Simulation summary

Fe3GaAl2 (P4/mmm), Co substituting for Fe (14-fold site), 1 in 12 | GGA-PBEsol | lattice parameter along the a axis: 2.850 Å | cell length c: 8.514 Å | average of the 14 shortest interatomic distances from the doping site: 2.626 Å | change in cell volume per atom: -0.230 %
orthorhombic Ga$_{7}$AlAs$_{8}$ (Fmm2, orthorhombic) | r2SCAN meta-GGA | lattice parameter along the a axis: 8.024 Å | b: 16.03 Å | cell length c: 11.32 Å
ZnV2O4 (I41/amd), Ta substituting for V, 1 in 8 | r2SCAN meta-GGA (remark: not the ground state) | lattice parameter along the a axis: 5.960 Å | cell length c: 8.542 Å | average of the 6 shortest interatomic distances from the doping site: 2.003 Å | change in cell volume per atom: 3.261 %
orthorhombic LuB$_{2}$C (Pbam, orthorhombic) | r2SCAN meta-GGA | lattice parameter along the a axis: 6.667 Å | b: 6.768 Å | cell length c: 3.576 Å | crystallographic density D$_{x}$: 8.587 g/cc | average nearest-neighbour interatomic distance: 1.827 Å | minimum atomic pair distance r$_{min}$: 1.593 Å; vs observed: a = 6.743 Å (single-crystal and powder X-ray diffraction, on the paper's own axes)
hexagonal tungsten silicide, $\mathrm{As_{Si}}$ defect, 1 out of 18 | r2SCAN meta-GGA | lattice parameter along the a axis: 4.594 Å | cell length c: 6.648 Å | average of the 10 shortest interatomic distances from the doping site: 2.660 Å | change in cell volume per atom: 1.198 %
CsCl-type CoSi (Pm-3m), Cd substituting for Co, 1 in 16 | r2SCAN meta-GGA | lattice parameter along the a axis: 2.799 Å | average of the 8 shortest interatomic distances from the doping site: 2.570 Å | change in cell volume per atom: 3.901 %
rhombohedral SnS$_{2}$ (stannic sulfide) (R$\bar{3}$m, rhombohedral), substitutional vanadium impurity at the Sn site (site 2 of 2), 1 out of 12 | rVV10 | lattice parameter along the a axis: 3.728 Å | cell length c: 52.19 Å | average of the 6 shortest interatomic distances from the doping site: 2.453 Å | change in cell volume per atom: -1.484 %
monoclinic In$_{2}$AsSb (Pm, monoclinic), $\mathrm{P_{Sb}}$ defect (site 3 of 3), 1 out of 6 | r2SCAN meta-GGA | lattice parameter along the a axis: 6.278 Å | b: 4.439 Å | cell length c: 13.32 Å | average of the 4 shortest interatomic distances from the doping site: 2.589 Å | change in cell volume per atom: -2.609 %
orthorhombic ZrTa$_{2}$N$_{4}$ (Cmcm, orthorhombic), $\mathrm{As_{N}}$ defect (next to 4 Ta), x_As = 12.5% | r2SCAN meta-GGA | lattice parameter along the a axis: 3.142 Å | b: 10.60 Å | cell length c: 10.21 Å | average of the 4 shortest interatomic distances from the doping site: 2.595 Å | change in cell volume per atom: 8.311 %
θ-Al2Cu (I4/mcm) | r2SCAN meta-GGA | lattice parameter along the a axis: 5.992 Å | cell length c: 4.813 Å; vs observed: a = 6.052, c = 4.878 Å (tetragonal)
Ba2PdAg3Sb4 (P-4m2) | r2SCAN meta-GGA | lattice parameter along the a axis: 4.863 Å | cell length c: 11.27 Å
tetragonal U$_{2}$Pt$_{2}$In (P4/mbm, tetragonal) | GGA-PBEsol (remark: not the ground state) | lattice parameter along the a axis: 7.693 Å | cell length c: 3.572 Å; vs observed: a = 7.654, c = 3.725 Å (U3Si2 type)
cubic V$_{6}$PtIn (Pm$\bar{3}$, cubic), $\mathrm{Pd_{Pt}}$ defect, 1 out of 4 | r2SCAN meta-GGA | lattice parameter along the a axis: 4.858 Å | average of the 12 shortest interatomic distances from the doping site: 2.702 Å | change in cell volume per atom: 0.037 %
hexagonal Sb$_{2}$Te | r²SCAN+D3(BJ) | lattice parameter along the a axis: 4.308 Å | cell length c: 17.76 Å; vs observed: a = 4.272, c = 17.633 Å
D019 Fe$_{3}$Ga | r2SCAN meta-GGA | lattice parameter along the a axis: 5.161 Å | cell length c: 4.225 Å
hexagonal PbS (lead monosulfide) (P6$_{3}$/mmc, hexagonal) | GGA-PBEsol | lattice parameter along the a axis: 4.059 Å | cell length c: 7.271 Å | crystallographic density D$_{x}$: 7.661 g/cc | average nearest-neighbour interatomic distance: 2.966 Å | minimum atomic pair distance r$_{min}$: 2.966 Å; vs observed: PbS (galena, Fm-3m): density = 7.596 g/cm³ (calculated from lattice constants, X-ray cell)